| Compound | Space group | Case | Method | Remark | Result | measured |
|---|---|---|---|---|---|---|
| MgSb4Te7 | P-3m1 | - | HSE06 | - | calculated smallest valence-to-conduction band separation at the same k-point 0.58 eV; calculated electronic band gap Eg with SOC included 0.12 eV | - |
| HfSnO3 | Pbam | - | r2SCAN | - | calculated smallest valence-to-conduction band separation at the same k-point 2.76 eV | - |
| AgCuHgSnSe4 | I-4 | - | HSE06 | - | calculated smallest valence-to-conduction band separation at the same k-point 0.27 eV; calculated electronic band gap Eg with SOC included 0.18 eV | - |
| Tm2TeS2 | Immm | - | HSE06 | 4f levels left out | calculated smallest valence-to-conduction band separation at the same k-point 2.82 eV | - |
| Gd2FeSbO7 | Imma | - | r2SCAN+U | - | calculated smallest valence-to-conduction band separation at the same k-point 2.59 eV | Gd2FeSbO7 (cubic pyrochlore, Fd-3m): band gap 2.15 eV (powder, UV-visible absorption) |
| ZnAlSbTe | R3m | - | HSE06 | - | calculated smallest valence-to-conduction band separation at the same k-point 2.00 eV; calculated electronic band gap Eg with SOC included 1.75 eV; ρ_calc 4.86 g/cm³; energy above the lowest-energy combination of other phases 11 meV atom⁻¹ | - |
| Mg2Te3O8 | C2/c | - | HSE06 | - | calculated smallest valence-to-conduction band separation at the same k-point 4.86 eV | - |
| CuCdGaS3 | Cm | - | HSE06 | - | calculated smallest valence-to-conduction band separation at the same k-point 1.46 eV; calculated electronic band gap Eg with SOC included 1.46 eV | - |
| Rb2W(O2)4 | P21/c | - | HSE06 | - | calculated smallest valence-to-conduction band separation at the same k-point 4.25 eV | - |
| Ga5As3Te3 | Pmm2 | - | HSE06 | - | calculated smallest valence-to-conduction band separation at the same k-point 0.43 eV | - |
| LuSnF7 | P21/c | - | HSE06 | - | calculated smallest valence-to-conduction band separation at the same k-point 7.46 eV; calculated electronic band gap Eg with SOC included 7.44 eV | - |
| CdGaSbTe | R3m | - | HSE06 | - | calculated smallest valence-to-conduction band separation at the same k-point 0.68 eV; calculated electronic band gap Eg with SOC included 0.41 eV | - |
| rubidium metaarsenite | Pbcm | - | HSE06 | - | calculated smallest valence-to-conduction band separation at the same k-point 5.17 eV | - |
| CeHf3O8 | P-1 | - | HSE06 | - | calculated smallest valence-to-conduction band separation at the same k-point 3.94 eV | - |
| CaSn(BO3)2 | R-3 | - | HSE06 | - | calculated smallest valence-to-conduction band separation at the same k-point 6.31 eV | - |
| Ba3Sn2O7 | I4/mmm | - | HSE06 | - | calculated smallest valence-to-conduction band separation at the same k-point 3.97 eV | - |
| KTbS2 | R-3m | - | HSE06 | 4f levels left out | calculated smallest valence-to-conduction band separation at the same k-point 3.91 eV | - |
| orthorhombic magnesium silicon nitride | Pna2_1 | - | HSE06 | - | calculated smallest valence-to-conduction band separation at the same k-point 6.02 eV | MgSiN2 (Pna21): smallest direct gap 6.35 eV (film, optical transmittance) |
| Na3BN2 | P2_1/c | - | HSE06 | - | calculated smallest valence-to-conduction band separation at the same k-point 3.09 eV | - |
| Ba3Hf2O7 | I4/mmm | no spin | r2SCAN | - | calculated smallest valence-to-conduction band separation at the same k-point 4.25 eV | - |
| pyrochlore lutetium titanate | - | - | HSE06 | - | calculated smallest valence-to-conduction band separation at the same k-point 4.39 eV; calculated electronic band gap Eg with SOC included 4.35 eV | - |
| Y2Hf2O5Se2 | I4/mmm | - | HSE06 | - | calculated smallest valence-to-conduction band separation at the same k-point 3.04 eV; calculated electronic band gap Eg with SOC included 2.88 eV | - |
| Cs2MnBr5 | P4/mmm | - | HSE06 | - | calculated smallest valence-to-conduction band separation at the same k-point 1.62 eV | - |
| RbFe2P2 | I4/mmm | - | HSE06 | - | calculated smallest valence-to-conduction band separation at the same k-point 1.54 eV | - |